TaY3O7 in Cmcm, orthorhombic, at a pressure of 16 GPa; PBEsol; cell parameter a: 7.124 Å; unit-cell parameter b: 10.17 Å; unit cell dimension c: 7.281 Å; mass per unit volume: 7.044 g cm⁻³; avg. NN distance rNN: 2.048 Å; shortest bond length from O to its first coordination sphere: 1.944 Å
Eu2Os3Al10 in P4/mbm; PBE+U; largest single-site spin moment (m_max): 6.660 Bohr magnetons
Al3P2As in Pmm2; r2SCAN; electron effective mass: 0.30 m₀
Ga2In3As2Sb3 in Cm, monoclinic; PBE (remark: doubtful: it includes the strain energy of another functional's geometry); formation energy per atom: -0.15 eV/atom
HfSi in Cmcm, orthorhombic; WC; DOS within ~0.4 eV of EF: 0.369 states/eV per atom
K2Ag2SeTe in P4mm, +1.6% uniaxial strain along [001]; PET-OMat-S+D3(BJ) (machine-learned potential); lowest zone-center optical phonon frequency (negative if imaginary): 35.11 cm-1
InCuO2 in P3m1, trigonal; PBE; atomic volume: 14.4 Å³/atom [experiment: InCuO2 (R-3m): volume 13.60 Å³/atom (diffraction)]
RuBiO3 in R3c, rhombohedral, uniaxial strain ε = +0.75% along [0001]; r²SCAN+rVV10; theoretical bandgap: 0.00 eV
NiAs-type AlP in P63/mmc; PET-OMAD-S (machine-learned potential); atomic volume: 15.9 Å³/atom
Sn2BiTaO6 in Fm-3m; r2SCAN; hole effective mass (harmonic mean over directions): 0.327 m₀
Ru4BiP in P4mm; rev-vdW-DF2; theoretical bandgap: 0.00 eV
Mg3SSe2 in P3m1, trigonal, uniaxial strain ε = -0.5% along [11-20]; PBE (remark: without LO-TO splitting); maximum zone-center phonon frequency (no LO-TO splitting): 350 cm-1
MnVN in I41md, tetragonal; PBE (remark: doubtful); atomic volume: 10.2 Å³/atom
HfCu2MgTe4 in I-4, tetragonal; PET-MAD-S 1.6 (machine-learned potential); formation energy per atom: -0.52 eV/atom
AlMg10As in Amm2, orthorhombic; SevenNet-l3i5 (machine-learned potential); formation energy per atom: -0.02 eV/atom
Ni2SrGe2 in I4/mmm, tetragonal; PBEsol; mass per unit volume: 6.705 g cm⁻³; avg. NN distance rNN: 2.530 Å; cell parameter a: 4.132 Å; unit cell dimension c: 10.16 Å; Sr-site bond length averaged over the 16 nearest neighbours: 3.261 Å [experiment: a = 4.17, c = 10.25 Å]
SbTaO4 in Cmmm, orthorhombic; PBE; formation energy per atom: -2.06 eV/atom
high quartz (SiO2); HSE06; theoretical direct band gap: 7.672 eV [experiment: SiO2 (P42/mnm): optical gap 8.75 eV (single crystal, 290 K, optical absorption threshold)]
Ir2GeSi in P21, monoclinic; BLYP (remark: doubtful: it includes the strain energy of another functional's geometry); formation energy per atom: -0.10 eV/atom
Al9MoTaTi in Fmm2, orthorhombic; MACE-MPA-0 (machine-learned potential); lowest zone-center optical phonon frequency (negative if imaginary): 86.67 cm-1
W2NbS6, sheet, uniaxial strain εxx = -1.2%, x ∥ shortest lattice vector; PET-MAD-S 1.6 (machine-learned potential); strain energy: 1.568 meV/atom; uniaxial stress (tension positive): -1.399 N/m
B2 CsCl, (001) biaxial strain, ε∥ = +1.5%, ε⊥ = 0; PBEsol; strain energy: 1.830 meV/atom; mean in-plane stress (negative in compression): 0.652 GPa
SnGeSi2O8 in Pm, +2% biaxial strain in the (001) plane; rigid-ion Morse (force field); strain energy: 9.905 meV/atom; mean in-plane stress (negative in compression): 8.196 GPa
TiWO4 in Pmn21, orthorhombic, (001)-plane biaxial strain: -1%; MS2; DOS within ~0.4 eV of EF: 0.372 states/eV per atom